Calculated properties

With GGA-PBE, we obtain for hexagonal PbFCl [No. 194] (uniaxial [0001] strain of +1%) (remark: without LO-TO splitting) a highest zone-center phonon of 238 cm-1. With GGA-PBE, we obtain for trigonal CdHgZnTe3 [No. 156] (uniaxial [11-20] strain of +1.6%) a volume of 34 Å³/atom. With GFN1-xTB (tight binding), we obtain for monoclinic Ge2Si [No. 12] (pressure: 8 GPa) a volume of 22 Å³/atom. Calculations on tetragonal TiAgAl2 [No. 123] with PET-OMat-S (machine-learned potential) (remark: without LO-TO splitting) yield a highest zone-center phonon of 315 cm-1. Calculations on hexagonal MoSeTe [No. 186] (biaxially strained by -1% in the (0001) plane) with PBE+D3(BJ) yield a lattice constant a of 3.352 Å, a lattice constant c of 13.23 Å, a density of 7.806 g/cm³, a mean distance to the nearest neighbour of 2.590 Å, a shortest distance from Te to its first shell of neighbours of 2.707 Å and a longest distance from Te to its first shell of neighbours of 2.707 Å. Calculations on BiAlO3 [R3m] (-1.2% biaxial strain in the (0001) plane) with r²SCAN yield a calculated band gap of 3.2 eV. Calculations on trigonal Ga5BAs6 [No. 156] (biaxially strained by -1.5% in the (10-10) plane) with GGA-PBEsol yield a volume of 21 Å³/atom. With GGA-PBEsol, we obtain for α-VSO5 [No. 85] (NM calculation) a volume of 11 Å³/atom. Measurements on VSO5 (P4/n) find a volume of 11.48 Å³/atom (diffraction). Calculations on monoclinic Hf2WMoN4 [No. 12] (pressure: 3 GPa) with GGA-PBEsol yield a volume of 11 Å³/atom. With GGA-PBE, we obtain for trigonal MgCdSSe [No. 156] (uniaxial [11-20] strain of +3.6%) a hole mass (harmonic mean over directions) of 0.496 m_e. With GGA-PBE, we obtain for cubic LiAg [No. 221] (lattice fixed to that of LiPt) a Poisson's ratio (Hill average) of 0.364, a longitudinal speed of sound in a polycrystal of 4.551 km/s, a transverse speed of sound in a polycrystal of 2.107 km/s and an elastic Debye temperature of 301.8 K. Calculations on cubic calcium boride (CaB6) [No. 221] with GGA-PBEsol yield a volume of 10 Å³/atom. In experiments on it, the volume is 10.17 Å³/atom (diffraction). Calculations on trigonal MoReS2Te2 [No. 156] (biaxially strained by -1.5% in the (0001) plane) with PBE+D3(BJ) yield a density of states within about 0.2 eV of the Fermi level of 0.407 states/eV per atom, an energy relative to the unstrained cell of 5.139 meV/atom and a mean in-plane stress, positive in tension of -2.746 GPa. Calculations on rhombohedral YAlS3 [No. 155] with GGA-PBEsol yield a formation energy of -1.5 eV/atom. With DFT-LDA, we obtain for tetragonal TiRhAl2 [No. 139] a calculated band gap of 0.0 eV. With MACE-MPA-0 (machine-learned potential), we obtain for tetragonal ScSi2TaO8 [No. 119] (remark: without LO-TO splitting) a highest zone-center phonon of 998 cm-1. Calculations on TaMoC2 [P4/mmm] with GGA-PBEsol yield a density of states within about 0.2 eV of the Fermi level of 0.469 states/eV per atom and a mean Fermi velocity of 6.779 10⁵ m/s. With MS2, we obtain for hexagonal close-packed elemental tantalum a density of states within about 0.2 eV of the Fermi level of 1.237 states/eV per atom and a mean Fermi velocity of 4.839 10⁵ m/s. With HSE06@PBE, we obtain for rhombohedral NaLiNb2O6 [No. 146] (biaxially strained by +1.5% in the (11-20) plane) a calculated band gap of 6.0 eV. With DFT-LDA, we obtain for HgSn2ZnO4 [P4mm] (remark: doubtful: it includes the strain energy of another functional's geometry) a formation energy of -1.0 eV/atom. With GGA-PBE, we obtain for monoclinic Sr4AgCuO8 [No. 12] (biaxially strained by -3% in the (001) plane) (remark: doubtful) a density of states within about 0.4 eV of the Fermi level of 0.320 states/eV per atom. Calculations on cubic perovskite caesium lead triiodide with GGA-PBEsol yield a shear modulus (Hill average) of 7.42 GPa, a Young's modulus (Hill average) of 19.50 GPa, an elastic constant C11 of 43.46 GPa, an elastic constant C12 of 4.35 GPa and an elastic constant C44 of 3.35 GPa. With MACE-MPA-0 (machine-learned potential), we obtain for tetragonal SmNiFeIn2 [No. 119] (remark: doubtful: it relaxed to a cell whose proportions differ from the given one's by over 8%) a lowest optical phonon at the zone centre (negative if imaginary) of -53.96 cm⁻¹. Calculations on rhombohedral Hf2Zr2VN5 [No. 166] with PET-OMat-S (machine-learned potential) yield an elastic constant C44 of 168.2 GPa, a Poisson's ratio (Hill average) of 0.261, a longitudinal speed of sound in a polycrystal of 6.589 km/s, a transverse speed of sound in a polycrystal of 3.748 km/s and an elastic Debye temperature of 551.8 K. Calculations on a sheet of SnSe2 (-1.2% biaxial strain in its plane) with HSE06@PBE yield an ionization potential of 6.4 eV. Calculations on orthorhombic ordered TiSi0.75Ge0.25 [No. 69] (uniaxial [001] strain of -2.4%) with r²SCAN yield a lattice constant a of 7.341 Å, a lattice constant b of 7.640 Å, a lattice constant c of 8.386 Å, a density of 4.919 g/cm³, a mean distance to the nearest neighbour of 2.649 Å and a shortest distance from Ge to its first shell of neighbours of 2.649 Å. With GGA-PBEsol, we obtain for tetragonal zirconium(IV) silicate (ZrSiO4) [No. 88] (lattice fixed to that of ZrGeO4) (remark: doubtful) an electron effective mass of 3.59 m_e. With GGA-PBE, we obtain for monoclinic ZrSn2SiO8 [No. 12] a mean distance from the Zr site to its 6 nearest neighbours of 2.113 Å. With r²SCAN+rVV10, we obtain for cubic ordered In0.75Ga0.25Sb [No. 215] a bulk modulus of 47 GPa. Calculations on elemental ruthenium (Ru) ((0001) in-plane biaxial strain of +2.25%, no out-of-plane cell relaxation) with rSCAN yield a density of states within about 0.2 eV of the Fermi level of 0.801 states/eV per atom and a mean Fermi velocity of 6.728 10⁵ m/s. Calculations on orthorhombic ordered NiP0.5As0.5 [No. 38] with GGA-PBE yield a density of states within about 0.4 eV of the Fermi level of 0.572 states/eV per atom and an energy relative to the Amm2 order with 39% unlike pairs of 14.16 meV/atom. Calculations on a sheet of ZrSSe with GGA-PBE yield a lowest optical phonon at the zone centre (negative if imaginary) of 104.8 cm⁻¹.